DFT results

| compound | space group | case | method | result | observed |
|---|---|---|---|---|---|
| Cu2ScY | P4/mmm | - | PBEsol | resistivity times mean free path, ρλ (mean over directions) 11.26 10⁻¹⁶ Ω m²; resistivity times mean free path, ρλ (in the basal plane) 10.39 10⁻¹⁶ Ω m²; resistivity times mean free path, ρλ (along c) 13.55 10⁻¹⁶ Ω m²; Poisson's ratio (Hill average) 0.316; longitudinal speed of sound in a polycrystal 4.764 km/s; transverse speed of sound in a polycrystal 2.472 km/s | - |
| WMo3Se8 | P-6m2 | -1.5% uniaxial strain along [11-20] | r²SCAN+rVV10 | volume 20.5 Å³ per atom | - |
| germanium(II) iodide | R-3m | - | rVV10 | theoretical band gap 1.85 eV | GeI2 (P-3m1): band gap 2.59 eV (optical measurement) |
| niobium subnitride | R-3m | pressurized to 8 GPa | r²SCAN | theoretical band gap 0.00 eV | Nb2N (hexagonal, P63/mmc) at ambient pressure: band gap 0 eV (a metal, no gap) |